Simulation summary

Co₂VTiSi₂ (space group P2₁/m, monoclinic) (+1% biaxial strain in the (001) plane) was studied in GGA-PBE (remark: doubtful: the average over energy may be far from the value at the Fermi level itself, and can even change the other way), where its density of states within about 0.4 eV of the Fermi level equals 0.734 states/eV per atom.
GeSi₃C₃Sn (space group R3m, rhombohedral) (+1% uniaxial strain along [1-100], other dimensions held) was studied in GFN1-xTB (tight binding), where its density of states within about 0.2 eV of the Fermi level equals 0.111 states/eV per atom.
Within GGA-PBEsol, rutile vanadium dioxide (+2% uniaxial strain along [100], other dimensions held) is found to have a magnetic moment of 0.3 μB per atom.
InGaSSe (space group P-6m2) was studied in PBEsol+D3(BJ) (remark: doubtful: it includes the strain energy of another functional's geometry), where its formation energy equals -0.6 eV per atom.
When ZnTe (F-43m) is measured, the electronic permittivity is 7.28 (sphalerite). Within GGA-PBEsol, cubic zinc telluride (remark: doubtful) is found to have a mean electronic relative permittivity of 9.114.
Within GGA-PBEsol, Mo₂WTa₂ (space group Fmmm, orthorhombic) (-0.8% uniaxial strain along [001]) is found to have a computed band gap of 0.0 eV.
In experiments on MnPt3 (Pm-3m), the volume is 14.83 Å³/atom (diffraction). Cu3Au-type MnPt₃ was studied in GGA-PBE, where its volume equals 15 Å³ per atom.
Within GGA-PBE, Ta3NbO10 (space group Pmm2) (+2% biaxial strain in the (100) plane, other dimensions held) is found to have a hole mass (harmonic mean over directions) of 1.937 m_e, an energy relative to the unstrained cell of 12.84 meV/atom and a mean in-plane stress, positive in tension of 7.561 GPa.